formula; symmetry; experiment; method; remark; net magnetic moment [μB/atom]
La6NbNi; P2_1/m; -; DFT-r2SCAN; the magnetic order is undecided; 0.1
Co3MnO8; Cmmm; -; DFT-r2SCAN; -; 0.0
Mn2CoNi2Si; C2/m; -; DFT-r2SCAN; -; 0.0
Cu3Co9O16; P-4m2; -; r2SCAN+U; -; 0.1
SnOS; Pm; -; r2SCAN+rVV10; -; 0.0
Cd3TeO5; Immm; -; r2SCAN+rVV10; -; 0.0
Y3Co13Al2; Cmmm; -; DFT-r2SCAN; -; 0.4
Fe2AlB2 MAB phase; -; saturation moment per atom = 0.48 μB (2 K, saturation magnetisation); DFT-PBEsol; the magnetic order is undecided; 0.5
ZrTaOs; Imma; -; DFT-r2SCAN; -; 0.0
Sn3S5; Cmcm; -; r2SCAN+rVV10; -; 0.0
MgV2Se3; P-6m2; -; r2SCAN+rVV10; -; 0.0
BiPdIr2O6; Cmmm; -; DFT-r2SCAN; -; 0.0
NbMoMn3P5; Pnnm; -; r2SCAN+rVV10; -; 0.0
HfTi2; P6/mmm; -; DFT-r2SCAN; -; 0.0
RhVS3; P2/m; -; r2SCAN+rVV10; -; 0.0
KSr7Ta2V6O24; R-3m; -; DFT-PBEsol; -; 0.0
Rb2TlGaS4; I-42m; -; DFT-r2SCAN; -; 0.0
thorium diboride; P6/mmm; -; DFT-r2SCAN; -; 0.0
CuCo2FeO5; C2/m; -; r2SCAN+U; -; 0.0
ZnAl3O5; P21/c; -; DFT-r2SCAN; -; 0.0
Cu2MgMn3O8; P4_332; CuMg0.5Mn1.5O4 (alloy, spinel, Fd-3m): saturation moment per atom = 0.546 μB (4.2 K, treated at 700 C in N2, cooled very slowly); r2SCAN+U; -; 0.6
Hf2Si3Bi2; P2_1/c; -; r2SCAN+rVV10; -; 0.0
Co3ZnGa3; Pmc21; -; DFT-r2SCAN; -; 0.0
Mn5AgGe4; Amm2; -; DFT-r2SCAN; -; 0.0
Y4ZrRh6Ge6; Im-3m; -; DFT-r2SCAN; -; 0.1
Cd2TiF6; R-3; -; r2SCAN+U; -; 0.0
CaZn2P2; P-3m1; -; LAK; -; 0.0
GeRuSiO6; P1; -; DFT-r2SCAN; -; 0.0
LaZrO2; P3; -; DFT-r2SCAN; the magnetic order is undecided; 0.0
α-V4As3; -; -; DFT-r2SCAN; -; 0.0
alpha-MnAs; P63/mmc; saturation moment per atom = 1.7 μB (NiAs type, 0 K); DFT-r2SCAN; -; 1.8
LaInGa2O6; C2/c; -; DFT-r2SCAN; -; 0.0